DFT results

ZrSiSb (P4/nmm)
functional: PBE
theoretical band gap Eg: 0.00 eV

Li₄V₅O₈(AsO₄)₃ (Pm)
functional: HSE06
theoretical minimum direct energy gap: 3.07 eV
mass per unit volume: 3.50 g/cc

Ba₂EuNiTa₂O₉ (I4/mmm)
functional: r2SCAN+U
formation energy per atom: -3.11 eV atom⁻¹

Na2C2O4 (P21/c)
functional: HSE06
theoretical minimum direct energy gap: 5.16 eV

RbNaMgO₂ (C2/c)
functional: r2SCAN
formation energy per atom: -1.93 eV atom⁻¹

Cs₂FeCrS₄ (C2)
functional: r2SCAN
remark: the magnetic order is undecided
largest atom-resolved magnetic moment: 3.23 μ_B
net magnetization: 0.00 T

CoMoCl₆ (P1)
functional: r2SCAN+U+rVV10
remark: the magnetic order is undecided
total magnetic moment per atom: 0.12 μB/atom

Rb₂MnGaO₄ (I4̄)
functional: PBE
largest atom-resolved magnetic moment: 2.98 μ_B
net magnetization: 0.00 T
energy by which FM order is favored over the best competing order: -9.6 meV per magnetic atom

RbNiO₂ (Cmcm)
functional: HSE06
theoretical minimum direct energy gap: 2.92 eV

RbLuO2 (R-3m)
functional: r2SCANh
total magnetic moment per atom: 0.00 μB/atom

NaClF₂ (I4̄m2)
functional: PBE
formation energy per atom: -1.58 eV atom⁻¹

RbFeSe₂ (I4̄2d)
functional: r2SCAN+rVV10
largest atom-resolved magnetic moment: 3.44 μ_B
net magnetization: 0.00 T
experiment: RbFeSe2 (C2/c): ordered moment 2.66 μB (powder, for Fe, neutron diffraction)